Computed values

* Ag4CrSnO6 (space group P6_322): PBE+U max. atomic spin moment ms 2.950 μ_B
* MgCd3Te4 (space group P1), Cm order with 42% unlike pairs: PBEsol ΔE vs. Pm order -0.025 meV/atom
* RuCoIrSi6 (space group Imm2): LAK calculated band gap 0.00 eV
* InGaAl2Se6 (space group Pm): PBEsol lattice parameter a 6.133 angstrom, b 3.834 angstrom, cell parameter along the c axis 10.99 angstrom, D_calc 4.577 g/cc, mean nearest-neighbor separation 2.399 angstrom, conventional-cell β 90.16 degrees
* PbSiC2 (space group P3m1): PBEsol lattice parameter a 3.388 angstrom, cell parameter along the c axis 11.27 angstrom, D_calc 7.689 g/cc, mean nearest-neighbor separation 2.001 angstrom
* CsLaS2 (space group R-3m), +3% shear, axes [0001] and [1-100]: PBE+D3 elastic strain energy 1.779 meV/atom, stress in shear 0.592 GPa
* PtSn4 (space group Ccce): r2SCAN volume 23.9 Å³ per atom; vs experiment: volume 23.39 Å³/atom (diffraction)
* half-Heusler HfPtGe: PBE direction-averaged hole mass mh (harmonic mean) 0.297 m_0, arithmetic mean of the Voigt and Reuss shear moduli 61.00 GPa, E_VRH 161.2 GPa, C11 207.1 GPa, C12 121.8 GPa
* In2GaAs3 (space group P3m1): PBE+D3(BJ) volume 26.9 Å³ per atom
* Pd3Ag3Sn2 (space group Pmm2): SCAN DOS near EF (about ±0.2 eV) 0.379 states/eV per atom
* Ta4WMo3N8 (space group C2/m), +1.5% (010) biaxial strain: r2SCAN DOS near EF (about ±0.4 eV) 0.408 states/eV per atom, elastic strain energy 9.889 meV/atom, mean in-plane stress σ∥ (positive = tensile) 9.870 GPa
* corundum-type thallium(III) oxide: SevenNet-0 (machine-learned potential) volume 15.1 Å³ per atom; vs experiment: Tl2O3 (Ia-3): volume 14.62 Å³/atom (diffraction)
* SnBiSbSe4, sheet: PBE calculated band gap 0.54 eV
* PbGa2O4 (space group Cc), -1.5% biaxial strain in the (001) plane: PET-OMat-S (machine-learned potential) volume 15.5 Å³ per atom; vs experiment: unstrained PbGa2O4 (P1): volume 15.07 Å³/atom (diffraction)
* B1 potassium iodide: GW (G₀W₀@LDA) calculated band gap 6.05 eV; vs experiment: optical gap 5.8 eV (lowest absorption peak)
* GaAl2N2As (space group P2_1): vdW-DF-cx (remark: doubtful: it includes the strain energy of another functional's geometry) E_form -0.79 eV atom⁻¹